MEAM (force field) gives CrCo$_8$ in I4/mmm (uniaxially strained by +2.4% along [100]) a cell volume per atom of 11.2 A^3/atom.
MACE-MPA-0 (machine-learned potential) gives SrHg$_2$Ga$_2$ in P4/nmm a cell volume per atom of 24.8 A^3/atom.
SevenNet-l3i5 (machine-learned potential) gives MgIr$_2$Sn$_2$ in P$\bar{3}$m1 a cell volume per atom of 19.5 A^3/atom.
DFT (PBEsol) gives Ta$_4$Rh in I4/m a cell volume per atom of 16.8 A^3/atom.
DFT (PBEsol) predicts that ScP in P6$_3$/mmc has a cell volume per atom of 18.8 A^3/atom. Measurements on ScP (Fm-3m) find a volume of 18.74 Å³/atom (diffraction).
r2SCAN+rVV10 gives SnPtSe$_4$ in C2/m a cell volume per atom of 23.8 A^3/atom.
PET-OMat-S (machine-learned potential) predicts that YAlGaN$_3$ in Imm2 has a cell volume per atom of 11.2 A^3/atom.
DFT (PBEsol) predicts that Nb$_5$CrMn$_4$ in P4/mmm has a cell volume per atom of 14.0 A^3/atom.